DFT results

B2NP (P-4m2, tetragonal); r2SCAN meta-GGA; enthalpy of formation -0.36 eV atom⁻¹
TaVO5 (I4mm, tetragonal); DFT (PBE) (remark: doubtful: the gap is so narrow that the bands may be crossed or inverted); calculated band gap 0.10 eV
InGa3P4 (P3m1, trigonal); r2SCAN meta-GGA; average electron effective mass 0.18 mₑ
In2AlN3 (Immm, orthorhombic), lattice fixed to that of Sc2AlN3; DFT (PBEsol); calculated minimum direct band gap 1.696 eV
InGaO3 (Cm); DFT (PBE); calculated minimum direct band gap 1.329 eV; vs measured: InGaO3 (β-Ga2O3 type, C2/m): band gap = 3.3 eV (approximate)
CaZn2S2Te (Imm2, orthorhombic); PBEsol+D3; hole effective mass (harmonic mean over directions) 0.840 mₑ
Ba3Y2O5F2 (I4/mmm, tetragonal); SevenNet-0 (machine-learned potential); enthalpy of formation -3.30 eV atom⁻¹
tetragonal GeO2; rigid-ion Morse (force field); VRH shear modulus G 164.2 GPa; aggregate Young's modulus Y (VRH) 412.5 GPa; elastic stiffness c11 435.1 GPa; elastic stiffness c12 184.0 GPa; elastic stiffness c13 184.4 GPa; elastic stiffness c33 576.9 GPa; vs measured: shear modulus = 150 GPa (tetragonal, isotropic average), Young's modulus = 378 GPa (tetragonal), C11 = 337.2 GPa (single crystal, ultrasonics), C12 = 188.2 GPa (single crystal, ultrasonics), C13 = 187.4 GPa (single crystal, ultrasonics), C33 = 599.4 GPa (rutile structure, 298 K)
ReO3-type WO3, [111] axis strained uniaxially by -1.2%; GW (G0W0@PBEsol); calculated minimum direct band gap 2.240 eV; vs measured: unstrained WO3 (P21/c): smallest direct gap = 3.5 eV (direct optical gap, photoelectrochemical)
γ′-AlNi3 (Pm-3m, cubic), lattice fixed to that of MnNi3; DFT-LDA; D(E) averaged from about 0.2 eV below to about 0.2 eV above EF 1.131 states/eV per atom; largest local spin magnetic moment μ_spin 0.000 μB; vs measured: unstrained AlNi3 (cubic Cu3Au type (L1_2), Pm-3m): ordered moment = 0.075 μB (for Ni, magnetisation)
Na2PdC2 (P-3m1, trigonal), pressurized to 2.5 GPa; DFT (PBEsol) (remark: doubtful); hole effective mass (harmonic mean over directions) 0.746 mₑ
cubic BaSnO3 (Pm-3m, cubic), Amm2 starting geometry; MACE-MPA-0 (machine-learned potential); enthalpy of formation -2.33 eV atom⁻¹
InGa3AlSb5 (Imm2, orthorhombic), -1.2% (001) biaxial strain; PBE+D4; volume 29.9 Å³ per atom
HfSnS2Se2 (P3m1, trigonal), -1.5% (0001) biaxial strain; PBE+D3(BJ); lowest optical-branch frequency at the BZ center (negative for an imaginary mode) 23.85 cm⁻¹
Ir2AlSi2 (P-3m1, trigonal); MACE-MPA-0 (machine-learned potential); elastic stiffness c44 78.25 GPa; Poisson's ratio (Voigt–Reuss–Hill average) 0.343; polycrystalline longitudinal sound velocity 5.437 km/s; polycrystalline transverse sound velocity 2.657 km/s; elastic Debye temperature θD 359.5 K
HfZr (P-6m2), +3% biaxial strain in the (0001) plane; DFT (PBE); volume 23.8 Å³ per atom